Calculated properties

1. m-NbLaO4: r2SCANh, of the electrons alone, at long wavelengths optical anisotropy Δn 0.088, refractive index (RI) 2.054 [measured: refractive index = 2.094 (fergusonite, single crystal, middle principal value)]
2. YSbSe3 (space group Pnma): r2SCAN+rVV10 static dielectric constant 30
3. La5B4N9 (space group Pbcm): DFT (r2SCAN) total magnetic moment per atom 0.0 μB per atom
4. SrScIO6 (space group P312): DFT (r2SCAN) bulk elastic modulus 92 GPa
5. copper tantalum oxide Cu2Ta4O11 (space group C2/c): perturbation theory (r2SCAN) ion-clamped dielectric constant passed to AMSET 5.9
6. Pd2Ge (space group Pnma), (114) surface: DFT (r2SCAN) WF 4.8 eV
7. Ga2SiS (space group I-42d): AMSET without the carriers' screening of phonons (r2SCAN's bands fitted to HSE06's, with spin-orbit coupling) relative contribution of polar optical phonons to hole scattering in the pure crystal at 600 K 88 %, AMSET peak σS² along the most favorable axis divided by σS² along the least favorable axis at equal p-type doping and 600 K 1.2, (S²σ)_max for hole doping along the highest-PF axis (AMSET, T = 600 K) 56.5 μW/(cm K²), AMSET electrical conductivity at 600 K for a hole concentration of 10¹⁹ cm⁻³ 29 S/cm, AMSET-calculated mobility at 600 K for a hole concentration of 10¹⁹ cm⁻³ 18 cm²/Vs
8. intermetallic Sc2GaSn3 (space group I41/amd): Eliashberg theory (on r2SCAN's linear response, with PBEsol's spin-orbit correction) electronic heat capacity coefficient calculated with r2SCAN, after any correction for spin-orbit interaction 9.04 mJ/(mol K²), anisotropic Eliashberg T_c (r2SCAN, with any spin-orbit correction) 0.7 K, electron-phonon coupling constant λ 0.46, isotropic Eliashberg T_c (r2SCAN, SOC-corrected where applicable) 0.6 K, clean-limit London penetration depth (r2SCAN, with any spin-orbit correction) 53 nm, intrinsic coherence length ξ_0 (r²SCAN, SOC-corrected where applicable) 967 nm
9. LaAgTe2 (space group P3m1): hybrid DFT (HSE06) calculated min. direct gap 2.39 eV
10. Hf2Au (space group I4/mmm): DFT (r2SCAN) square root of the Fermi-surface average of v_F² 6.36 10⁵ m/s, plasma frequency ω_p along a 4.06 eV, plasma frequency along the b axis 4.06 eV, c-axis plasma frequency 3.21 eV
11. magnesium chromium nitride Mg3CrN4 (space group Pmn21): DFT (r2SCAN) theoretical density 3.14 g cm⁻³, ΔE vs. competing phases -48 meV/atom, E_coh per atom 4.35 eV/atom
12. yttrium scandium nitride Y2ScN3 (space group C2/m), temperature: 300: Boltzmann equation in r2SCAN BTE-calculated mean phonon thermal conductivity κ_ph at room temperature using the r²SCAN functional 9.04 W/(m K), lattice thermal conductivity along the least conductive direction at room temperature (r2SCAN) 8.81 W/(m K), ratio of the largest to the smallest principal lattice thermal conductivity at room temperature calculated with r2SCAN 1.04, average frequency-normalised phonon broadening at room temperature at the r2SCAN level 2.5 %
13. strontium zirconium oxide Sr3Zr2O7 (space group I4/mmm): DD-RSH-CAM with spin-orbit coupling calculated difference between the lowest direct and fundamental band gaps (E_dir − E_g) in DD-RSH-CAM 0.39 eV
14. Mn3TeO6 (space group R-3): Meep, on r2SCAN+U with the gap of HSE06 extinction ratio of the wire-grid polariser at a wavelength of 365 nm 0.5 dB, wire-grid polarizer transmittance at 365 nm 95 %
15. L10 PtPd: r2SCAN+rVV10 bulk elastic modulus 234 GPa
16. iron cobalt germanide Fe6CoGe (space group R-3m): DFT (r2SCAN) max. atomic moment 2.93 μ_B, volume magnetization μ_0M 2.18 T, absolute value of the spin polarization at E_F 37 %, energy gain of the FM state over the most stable alternative spin configuration 47 meV per magnetic atom
17. GaSr2GeP (space group Cmc21): r2SCAN+rVV10 mean atomic volume 27 Å³/atom
18. rock salt ZrSe (space group Fm-3m): DFT (r2SCAN) lowest of the three principal plasma energies 8.06 eV, ratio of the second-largest to the largest principal plasma energy 1, solar-weighted absorptance of a planar surface 16 %, visible light transmission (VLT) at 200 nm film thickness 0.00 %, Q_LSP (−ε′/ε″) at 555 nm 2.05, power reflection coefficient at 555 nm 79 %
19. copper indium telluride CuIn5Te8 (space group P-42m): AMSET without the carriers' screening of phonons (r2SCAN's bands fitted to HSE06's, with spin-orbit coupling) AMSET-calculated hole mobility μ_h at 600 K 31 cm²/Vs, peak thermoelectric power factor (PF) for holes calculated with AMSET at 600 K 7.8 μW/(cm K²), AMSET-predicted Seebeck coefficient α at n_h = 10¹⁹ cm⁻³ and T = 600 K 307 μV K⁻¹, figure of merit zT at 600 K and optimal hole doping, using an assumed value of κ_l 0.29, second-best-axis μ_p at 600 K computed with AMSET 37 cm²/Vs, Fröhlich scattering rate for holes in the pristine material at 600 K 90.9 per ps
20. InV3O9 (space group C2/c): r2SCAN+U Debye average elastic wave velocity (v_m) 2.84 km s⁻¹, highest acoustic velocity v_max over all propagation directions 5.01 km s⁻¹, slowest speed of sound in any crystal direction 2.02 km s⁻¹, polycrystalline acoustic impedance 13.8 MRayl, amorphous limit of the lattice thermal conductivity at room temperature from the Cahill model 0.75 W/(m K)
21. intermetallic CsHgIn6 (space group P4/mmm): DFT (r2SCAN) bulk elastic modulus 31 GPa
22. MnCoAs (space group Pnma), (100) surface: DFT (r2SCAN) WF 3.7 eV
23. intermetallic LiCu2Au8 (space group C2/m): DFT (r2SCAN) ratio of the second-largest to the largest principal plasma energy 0.95, solar-weighted absorptance of a planar surface 23 %, Q_LSP (−ε′/ε″) at 1064 nm 3.01, power reflection coefficient at 1064 nm 92 %, polarization contrast in reflectance at 1064 nm 4 points
24. (210) AlSr2SbO6 surface (space group Fm-3m): r2SCAN+rVV10 surface energy γ 1.7 J/m2
25. calcium copper platinum oxide CaCu3Pt4O12 (space group Im-3): DFT (r2SCAN) mean atomic volume 11 Å³/atom [measured: volume = 10.50 Å³/atom (diffraction)]
26. ordered Ga0.75Al0.25Sb (space group P-43m): DD-RSH-CAM with spin-orbit coupling calculated band gap E_g 0.9 eV
27. (10-10) Ta3SiN2 surface (space group P63/mmc): DFT (r2SCAN) WF 3.5 eV
28. scandium hafnium nitride Sc2HfN3 (space group C2/m), (10-1) surface plane: DFT (r2SCAN) surface energy γ 1.5 J/m2
29. strontium gallium oxide SrGa4O7 (space group C2/c): r2SCAN+rVV10 bulk elastic modulus 103 GPa
30. yttrium palladium aluminum germanide Y3PdAl3Ge2 (space group P-62m): linear response in r2SCAN electron-phonon coupling constant λ 0.46
31. CdAg2SiS4 (space group Pc), temperature: 300: DFT (r2SCAN) lattice thermal conductivity along [001] at room temperature obtained by solving the BTE with r2SCAN force constants 0.56 W/(m K)
32. Tm3GaN (space group Pm-3m): r2SCAN, with independent particles imaginary part of the film's refractive index at 365 nm 2.61, Re(ñ) of the film at 365 nm 2.00